Computed values

DFT-PBEsol predicts that ordered HgS0.5Se0.5 (P3m1, No. 156) has a volume per atom of 27.2 A^3/atom.
DFT-PBE gives body-centered cubic V (+0.75% biaxial strain in the (110) plane) a volume per atom of 13.5 A^3/atom. In the lab, unstrained V (Im-3m) shows a volume of 13.88 Å³/atom (diffraction).
DFT-PBE predicts that CdHgSe2 (P-4m2) has a volume per atom of 30.6 A^3/atom.
PET-OMAD-S (machine-learned potential) predicts that hcp Hf (P63/mmc, No. 194) has a volume per atom of 21.7 A^3/atom. In experiments on it, the volume is 22.38 Å³/atom (diffraction).
DFT-PBEsol gives AlBAs2 (P3m1, No. 156) a volume per atom of 18.1 A^3/atom.
DFT-PBEsol gives LaI (P63/mmc) a volume per atom of 31.3 A^3/atom. Experiment gives it a volume of 32.46 Å³/atom (diffraction).
optB88-vdW predicts that PtS (P42/mmc) (-0.5% uniaxial strain along [001]) has a volume per atom of 19.1 A^3/atom. In experiments on unstrained PtS (P42/mmc), the volume is 18.36 Å³/atom (diffraction).
DFT-PBE gives Cs2AgSbCl6 double perovskite (Fm-3m, No. 225) (at 4 GPa) a volume per atom of 28.5 A^3/atom. In experiments on Cs2AgSbCl6 (Fm-3m) at ambient pressure, the volume is 30.32 Å³/atom (213 K, diffraction).